Calculated properties

Mg2Sc2Pt3 in R-3m, no. 166, +3% biaxial strain in the (0001) plane / SCAN+rVV10 / average volume per atom 18.7 Å³/atom
La4Ru4AlGa in C2, no. 5, -2.4% biaxial strain in the (100) plane / HSE / average volume per atom 21.6 Å³/atom
Ta2MoCrN4 in P-6m2, no. 187 / r²SCAN / average volume per atom 9.9 Å³/atom
B2 TiAl in Pm-3m / MACE-MPA-0 (machine-learned potential) / average volume per atom 16.4 Å³/atom
InCuAl2O4 in P-6m2, no. 187, -1.5% uniaxial strain along [11-20] / PET-MAD-S 1.6 (machine-learned potential) / average volume per atom 10.8 Å³/atom
NaRhS2 in R3m, no. 160 / r²SCAN / average volume per atom 17.9 Å³/atom
V2Cr3Fe in R-3m, no. 166 / MACE-MPA-0 (machine-learned potential) / average volume per atom 12.2 Å³/atom
33R-SiC in R3m, +1.2% biaxial strain in the (10-10) plane / PET-OMAD-S (machine-learned potential) / average volume per atom 10.6 Å³/atom [expt.: unstrained SiC (P3m1): volume 10.34 Å³/atom (diffraction)]